Computed values

With PBEsol, we obtain for MoCo3GeSi3 [R3] (at 4 GPa) a calculated electronic band gap of 0.0 eV.
With r2SCAN, we obtain for HfCrC [Pnma] a calculated electronic band gap of 0.0 eV.
Calculations on Li₂BiNbO₆ [Amm2] (-1.5% uniaxial strain along [010]) with B3LYP yield a calculated electronic band gap of 2.1 eV.
With LDA, we obtain for BaBiS2F [P4/nmm] a calculated electronic band gap of 0.8 eV.
Calculations on InTe [C2/m] with PBE+D3(BJ) (remark: doubtful: the gap is so narrow that the bands may be crossed or inverted) yield a calculated electronic band gap of 0.1 eV. As measured, InTe (tetragonal TlSe-type, I4/mcm) has a band gap of 0.4 eV (77 K, scanning tunnelling spectroscopy).
With PBE, we obtain for CrMnSe₂ [P3̄m1] (at 5 GPa) (remark: not the ground state) a calculated electronic band gap of 0.0 eV.
With PBEsol, we obtain for cubic SrTiO₃ a calculated electronic band gap of 1.8 eV. In experiments on SrTiO3 (Pm-3m), the band gap is 3.25 eV (cubic perovskite).
Calculations on K₂BiAsSnS₆ [P3] with HSE06@PBE yield a calculated electronic band gap of 1.9 eV.
Calculations on LaScTa₂O₈ [P2] (on the lattice of YScTa2O8) with PBEsol yield a calculated electronic band gap of 3.9 eV.
Calculations on RuNiCuAl [P4mm] (+1% uniaxial strain along [001]) with PBEsol yield a calculated electronic band gap of 0.0 eV.
With PBE+D3(BJ), we obtain for beta-Si₃N₄ [P6₃/m] a calculated electronic band gap of 4.3 eV. In the lab, Si3N4 (amorphous) shows a band gap of 5.0 eV (approximate value).
With LDA, we obtain for wurtzite CdTe [P63mc] (-1% biaxial strain in the (0001) plane) a calculated electronic band gap of 0.5 eV. Experiment gives CdTe (P63mc) a band gap of 1.47 eV (film, UV-Vis absorption).
Calculations on B2 TiZn (+1.6% biaxial strain in the (001) plane, other dimensions held) with PBEsol yield a calculated electronic band gap of 0.0 eV.
With LDA, we obtain for Si₂CGe [I4̄2d] (+1.5% biaxial strain in the (100) plane) a calculated electronic band gap of 0.5 eV.
With PBE, we obtain for wurtzite AlP [P63mc] (+1% biaxial strain in the (0001) plane) a calculated electronic band gap of 1.9 eV. Measurements on unstrained AlP (zincblende, F-43m) find a band gap of 2.45 eV (298 K, indirect).
Calculations on Mg2PdZn [P4/mmm] (+1% uniaxial strain along [001], other dimensions held) with LDA yield a calculated electronic band gap of 0.0 eV.
With PBE0, we obtain for GeSc₂SeTe₃ [Imm2] a calculated electronic band gap of 1.4 eV.
Calculations on Sr₂HfZrO₆ [Fm3̄m] (at 3 GPa) with LDA yield a calculated electronic band gap of 3.5 eV.
With HSE06+D3(BJ)-ATM, we obtain for In₄S₃Se₃ [P2/m] a calculated electronic band gap of 0.9 eV.
With PBEsol, we obtain for Nb2CoInS2 [Pm] a calculated electronic band gap of 0.0 eV.
Calculations on SnSiO₄ [Cmmm] (+3% biaxial strain in the (001) plane, other dimensions held) with HSE06@PBE yield a calculated electronic band gap of 3.3 eV.
Calculations on Ba₂ZrTiO₆ [P4/mmm] with HSE06 yield a calculated electronic band gap of 3.1 eV. In the lab, Ba2ZrTiO6 (alloy, Pm-3m) shows a band gap of 3.3 eV (diffuse reflectance).
Calculations on YTaO4 [P-4m2] (at 6 GPa) with PBEsol yield a calculated electronic band gap of 2.3 eV. Measurements on YTaO4 (phase not stated) find an optical gap of 5.1 eV (undoped, absorption and luminescence spectra).
Calculations on a sheet of InS (+1.5% biaxial strain in its plane) with r2SCAN yield a calculated electronic band gap of 2.2 eV.
Calculations on Ca₃HfTi₂O₉ [P3̄m1] (on the lattice of Sr3HfTi2O9) with r2SCAN yield a calculated electronic band gap of 2.7 eV.
Calculations on TaNb₂N₃ [C2/m] with SCAN yield a calculated electronic band gap of 0.0 eV.
With PBE, we obtain for Ru₂Pt [P3̄m1] a calculated electronic band gap of 0.0 eV.
With rev-vdW-DF2, we obtain for Cd4SSe3 [Pmm2] a calculated electronic band gap of 0.0 eV.
Calculations on zincblende AlN (-1.6% biaxial strain in the (110) plane) with PBEsol yield a calculated electronic band gap of 3.0 eV. When unstrained AlN (zincblende, F-43m) is measured, the band gap is 5.4 eV (indirect).
With HSE06, we obtain for TlI [Fm3̄m] a calculated electronic band gap of 2.7 eV. Experiment gives TlI (Cmcm) a band gap of 2.8 eV.
With optB88-vdW, we obtain for Hf₃Ni₂Si₃ [Cmcm] (+0.5% biaxial strain in the (001) plane) a calculated electronic band gap of 0.0 eV.
With optB88-vdW, we obtain for Au₃Ag₄In₅ [Cm] (-1.5% biaxial strain in the (010) plane) a calculated electronic band gap of 0.0 eV.